DFT results

| formula | space group | case | theory | computed energy band gap [eV] | lab value |
|---|---|---|---|---|---|
| indium tin antimonide InSnSb | P6<sub>3</sub>mc | +2.4% uniaxial strain along [0001] | HSEsol+SOC | 0.00 | - |
| Cs4AuCuAs2 | C2/m | at 6 GPa | HSE06 hybrid DFT | 1.23 | - |
| Hf-Ti-Pt compound Hf<sub>2</sub>TiPt<sub>9</sub> | P-3m1 | -2.25% biaxial strain in the (0001) plane | MS-B86bl | 0.00 | - |
| Ti-Pt-Ru compound TiPtRu<sub>2</sub> | P4/mmm | on the lattice of TiPtNi2 | DFT (PBEsol) | 0.00 | - |
| β-tin | I4<sub>1</sub>/amd | +3% uniaxial strain along [110], other dimensions held | HISS+SOC | 0.00 | unstrained Sn (I41/amd): band gap = 0 eV (a metal, no gap) |
| 3R-tungsten diselenide | R3m | +0.5% biaxial strain in the (0001) plane | r2SCAN+D3(BJ) | 1.13 | WSe2 (phase not stated): band gap = 1.2 eV (indirect, bulk, p-type) |
| tin telluride SnTe<sub>3</sub> | P4/mmm | - | vdW-DF3-opt1 | 0.00 | - |
| Ta-Ru compound TaRu<sub>2</sub> | P6<sub>3</sub>/mmc | - | HISS+SOC | 0.00 | - |
| SnCdSeTe | P63mc | - | GW (G0W0 from r2SCAN) | 0.95 | - |
| Ga<sub>3</sub>InP<sub>3</sub>As | R3m | - | r2SCAN0 | 2.08 | - |
| indium gallium antimonide InGaSb<sub>2</sub> | P-4m2 | - | HSE06 hybrid DFT | 0.39 | Ga0.5In0.5Sb (alloy, F-43m): band gap = 0.43 eV |
| Mg3SnO | Pm-3m | on the lattice of Mg3GeO | HSE06 hybrid DFT | 0.00 | - |